compound	space group	case	method	remark	result	expt.
La<sub>2</sub>AgAu<sub>3</sub>Sn<sub>4</sub>	P-4m2, tetragonal	point defect V<sub>La</sub><sup>×</sup>, 30-atom supercell, elemental reference states	PET-OMat-S (machine-learned potential)	-	formation energy 3.18 eV	-
TiGeO4	C2/m	(110) surface, 10.5 Å film	HSE	-	computed band gap 4.49 eV	-
Zr4Pt2NiPd	Pm	-	N12	-	computed band gap 0.00 eV	-
magnesium telluride	Pmmn, orthorhombic	-	PET-OMat-S (machine-learned potential)	-	volume 37.2 Å³ per atom	MgTe (P63mc): volume = 33.00 Å³/atom (diffraction)
PtAl<sub>3</sub>	Cmcm, orthorhombic	point defect V<sub>Al</sub><sup>×</sup> (3-fold site), cell size N<sub>atoms</sub> = 32	r²SCAN	-	largest shift of a host atom 0.205 Å	-
Ra<sub>2</sub>FeTaO<sub>6</sub>	Fm-3m, cubic	point defect Cl<sub>O</sub>, 1-in-24 replacement	r²SCAN	not the ground state	net spin moment of the cell 19 μB	-
Y<sub>4</sub>SiAs<sub>2</sub>Se	I-4m2, tetragonal	-	HSE	-	density of states within about 0.4 eV of the Fermi level 0.116 states/eV per atom	-
Na<sub>16</sub>Ba<sub>6</sub>N	Im-3m, cubic	point defect Ba<sub>i</sub><sup>×</sup>, 46-atom supercell, elemental reference states	r2SCAN+SOC	doubtful: it includes the strain energy of another functional's geometry	formation energy 0.96 eV	-